DFT results

FeNi5Zn2C2 in I4/mmm by DFT (PBEsol) -> electronic DOS in a window of about ±0.4 eV centered on the Fermi energy 0.670 states/eV per atom, shear modulus (VRH average) 89.55 GPa, Young's modulus (Voigt–Reuss–Hill average) 237.4 GPa, maximum phonon frequency at Γ (simulation cell) 833.7 1/cm, alloy formation enthalpy from the Pm-3m parent compounds Fe$_3$ZnC and Ni$_3$ZnC -2.152 meV atom⁻¹, Hill-averaged Poisson ratio 0.326
Ge1 Hf1 in P2$_1$/m by LAK -> electronic DOS in a window of about ±0.4 eV centered on the Fermi energy 0.323 states/eV per atom
Ge2 Ta1 V2 W1 in P4mm by HSE06 hybrid DFT -> electronic DOS in a window of about ±0.4 eV centered on the Fermi energy 0.479 states/eV per atom, maximum phonon frequency at Γ (simulation cell) 351.5 1/cm
Ru1 Ta2 W2 in P-1 by r2SCAN meta-GGA -> electronic DOS in a window of about ±0.4 eV centered on the Fermi energy 0.696 states/eV per atom
TiSn3S6Te2 in P3m1, -1.5% uniaxial strain along [11-20] by r2SCAN+SOC -> electronic DOS in a window of about ±0.4 eV centered on the Fermi energy 0.254 states/eV per atom
Rh2 Sn1 V1 in I4/mmm by DFT-LDA -> electronic DOS in a window of about ±0.4 eV centered on the Fermi energy 0.927 states/eV per atom, DOS spin polarization near E$_F$ 52.75 %, maximum site-projected spin moment 1.158 μ_B
Sr2CaPd3Si6 in C2/m by r2SCAN meta-GGA -> electronic DOS in a window of about ±0.4 eV centered on the Fermi energy 0.274 states/eV per atom
Al1 Ga1 Ge2 Pt2 in P-4m2 by MS-B86bl (remark: doubtful) -> electronic DOS in a window of about ±0.4 eV centered on the Fermi energy 0.345 states/eV per atom
Hf1 Se4 Te4 W3 in Pmm2 by r2SCAN meta-GGA -> electronic DOS in a window of about ±0.4 eV centered on the Fermi energy 0.305 states/eV per atom
Te1 Ti1 in Pnma by DFT (PBEsol) -> electronic DOS in a window of about ±0.4 eV centered on the Fermi energy 0.736 states/eV per atom, maximum phonon frequency at Γ (simulation cell) 258.4 1/cm
Be1 Cu2 Ge1 Se4 in I-42m by BLYP -> electronic DOS in a window of about ±0.4 eV centered on the Fermi energy 0.371 states/eV per atom
Ge5 Se6 in C2/m by r2SCAN meta-GGA -> electronic DOS in a window of about ±0.4 eV centered on the Fermi energy 0.403 states/eV per atom, maximum phonon frequency at Γ (simulation cell) 212.2 1/cm
Ga1 Ge1 Mo6 in Pm-3 by HSE06 hybrid DFT -> electronic DOS in a window of about ±0.4 eV centered on the Fermi energy 0.403 states/eV per atom
Ag1 Ca6 Cu3 Mg2 in I4mm by DFT (PBEsol) -> electronic DOS in a window of about ±0.4 eV centered on the Fermi energy 0.727 states/eV per atom, shear modulus (VRH average) 17.20 GPa, Young's modulus (Voigt–Reuss–Hill average) 44.23 GPa, maximum phonon frequency at Γ (simulation cell) 207.7 1/cm, alloy formation enthalpy from the P4/mmm parent compounds Ca$_3$MgAg$_2$ and Ca$_3$MgCu$_2$ 4.282 meV atom⁻¹, Hill-averaged Poisson ratio 0.286
Br1 Cs2 Hg1 in Cmcm by optB88-vdW -> electronic DOS in a window of about ±0.4 eV centered on the Fermi energy 0.492 states/eV per atom
Al1 La2 O6 Ru1 in R-3 by DFT (PBEsol) -> electronic DOS in a window of about ±0.4 eV centered on the Fermi energy 0.407 states/eV per atom, DOS spin polarization near E$_F$ -54.37 %, shear modulus (VRH average) 60.98 GPa, Young's modulus (Voigt–Reuss–Hill average) 166.0 GPa, elastic modulus C$_{11}$ 283.9 GPa, elastic modulus C$_{12}$ 179.2 GPa
Ta3NbPd8 in C2/m by LDA (VWN) -> electronic DOS in a window of about ±0.4 eV centered on the Fermi energy 0.602 states/eV per atom
AlB2-type HfB$_2$ in P6/mmm by r2SCAN meta-GGA -> electronic DOS in a window of about ±0.4 eV centered on the Fermi energy 0.095 states/eV per atom
Cr2 V3 W7 in Immm, +1.2% biaxial strain in the (100) plane by HSE06 hybrid DFT -> electronic DOS in a window of about ±0.4 eV centered on the Fermi energy 0.411 states/eV per atom, total energy per atom referenced to zero strain 5.738 meV atom⁻¹, average in-plane stress (tensile positive) 5.241 GPa
Ag1 Au5 Pt2 in I4/mmm by DFT-LDA -> electronic DOS in a window of about ±0.4 eV centered on the Fermi energy 0.438 states/eV per atom, alloy formation enthalpy from the Pm-3m parent compounds PtAg$_3$ and PtAu$_3$ -18.17 meV atom⁻¹
Hf4NbVC6 in C2/m by WC -> electronic DOS in a window of about ±0.4 eV centered on the Fermi energy 0.306 states/eV per atom
ordered RuAl$_{0.75}$Ga$_{0.25}$ in Im-3m by DFT (PBEsol) -> electronic DOS in a window of about ±0.4 eV centered on the Fermi energy 0.777 states/eV per atom, shear modulus (VRH average) 112.8 GPa, Young's modulus (Voigt–Reuss–Hill average) 289.8 GPa, maximum phonon frequency at Γ (simulation cell) 357.7 1/cm, alloy formation enthalpy from the Pm-3m parent compounds RuAl and RuGa -4.862 meV atom⁻¹, Hill-averaged Poisson ratio 0.284
Ir2 Sc3 Tl1 in P4/mmm by r2SCAN meta-GGA -> electronic DOS in a window of about ±0.4 eV centered on the Fermi energy 0.425 states/eV per atom, maximum phonon frequency at Γ (simulation cell) 319.6 1/cm
ordered Ga$_{0.25}$Al$_{0.75}$As in P2/m by DFT-LDA -> electronic DOS in a window of about ±0.4 eV centered on the Fermi energy 0.322 states/eV per atom
Ga1 N1 V2 Zr1 in Cmcm by optPBE-vdW -> electronic DOS in a window of about ±0.4 eV centered on the Fermi energy 0.806 states/eV per atom, alloy formation enthalpy from the Cmcm parent compounds Zr$_3$GaN and V$_3$GaN 84.01 meV atom⁻¹
Se1 Ta1 Ti1 in P4/nmm by rVV10 -> electronic DOS in a window of about ±0.4 eV centered on the Fermi energy 0.642 states/eV per atom
Cu4 Sn1 in I4/m by HSE06 hybrid DFT -> electronic DOS in a window of about ±0.4 eV centered on the Fermi energy 0.201 states/eV per atom, maximum phonon frequency at Γ (simulation cell) 192.6 1/cm
Au4 V1 in C2/m by HSEsol -> electronic DOS in a window of about ±0.4 eV centered on the Fermi energy 0.218 states/eV per atom, maximum site-projected spin moment 2.506 μ_B [expt.: Au4 V1 (I4/m): ordered moment = 1 μB (for V, pulsed-field magnetization)]
YLuB2 in P-1 by DFT (PBEsol) -> electronic DOS in a window of about ±0.4 eV centered on the Fermi energy 0.618 states/eV per atom, shear modulus (VRH average) 55.21 GPa, Young's modulus (Voigt–Reuss–Hill average) 132.8 GPa, maximum phonon frequency at Γ (simulation cell) 961.4 1/cm, alloy formation enthalpy from the Cmcm parent compounds YB and LuB 5.811 meV atom⁻¹, Hill-averaged Poisson ratio 0.203
Ba8PdPtP2 in C2/m by optB88-vdW -> electronic DOS in a window of about ±0.4 eV centered on the Fermi energy 0.747 states/eV per atom
S4 Se4 Sn2 Ti1 Zr1 in C2/m by r2SCAN+D3(BJ) -> electronic DOS in a window of about ±0.4 eV centered on the Fermi energy 0.185 states/eV per atom
Pt2 S1 Se2 Te1 in C2/m by HSE06+D3(BJ) (remark: doubtful: it relaxed to a cell whose proportions differ from the given one's by over 8%) -> electronic DOS in a window of about ±0.4 eV centered on the Fermi energy 0.201 states/eV per atom, alloy formation enthalpy from the P2/m parent compounds PtSSe and PtTeSe 37.16 meV atom⁻¹